Computed values

| Compound | Space group | Functional | V/N [Å3/atom] | measured |
|---|---|---|---|---|
| YCuZn | Cmcm | DFT (PBEsol) | 17.9 | - |
| CuSn | P6/mmm | SOGGA | 18.5 | CuSn (P63/mmc): volume = 19.33 Å³/atom (diffraction) |